pyrite-type stannic oxide, +0.5% uniaxial strain along [111] by PET-MAD-S 1.6 (machine-learned potential) -> elastic strain energy 0.257 meV atom⁻¹, uniaxial stress (+ tensile, − compressive) 1.528 GPa
RaAgSF (P4/nmm) by DFT (PBEsol) -> bulk modulus B 59 GPa
GeSi3O8 (Cmmm) by evGW0@r2SCAN -> calculated minimum vertical band gap 7.379 eV
VTiMo2Te8 (Pmm2) by PBEsol+SOC -> magnetic moment per atom 0.0 μB/atom
CrZnAl2 (I-4m2) by LAK (remark: doubtful: a missing or small moment may come from starting with too little spin, or none) -> atomic volume 14 A^3/atom
Zn5S3Te2 (Imm2) by Stillinger-Weber (force field) -> bulk modulus B 94 GPa
high-temperature Ru2Ge3, at 3 GPa by r2SCAN meta-GGA -> calculated band gap 0.4 eV; vs experimental value: Ru2Ge3 (high-temperature, P-4c2) at ambient pressure: band gap 0.34 eV (thermal gap)
Sn4CGe3 (Amm2) by MS1 -> density of states within about 0.2 eV of the Fermi energy 0.233 states/eV per atom
SnSi5 (I-4m2), +3.6% uniaxial strain along [110] by PET-OMAD-S (machine-learned potential) -> atomic volume 22 A^3/atom
In2GaN3 (Imm2) by r2SCAN meta-GGA -> calculated band gap 0.3 eV
CoBr3 (C2/m), on the lattice of RhBr3 by GW (G0W0 from HSE06) -> calculated band gap 3.6 eV
InAu2ZnAl (P3m1) by r2SCAN meta-GGA -> mass density 10.37 g/cc, mean nearest-neighbour distance 2.597 angstrom, lattice parameter along the a axis 4.424 angstrom, lattice constant c 5.680 angstrom, mean bond length between the In site and its 12 nearest neighbours 3.012 angstrom
TaNbMoNi (F-43m) by HSE06 hybrid DFT (remark: doubtful: it includes the strain energy of another functional's geometry) -> heat of formation 0.0 eV per atom
α-cadmium(II) sulfate, at 2 GPa by DFT (PBEsol) -> atomic volume 12 A^3/atom; vs experimental value: CdSO4 (Pmn21) at ambient pressure: volume 12.12 Å³/atom (diffraction)
BaPbHf2O6 (Imm2) by DFT (PBEsol) -> directionally averaged long-wavelength refractive index 2.320
TiIrRhCd (I-4m2), on the lattice of TiIrRhIn by HSE06 hybrid DFT (remark: without LO-TO splitting) -> highest Γ-point phonon frequency 230 cm^-1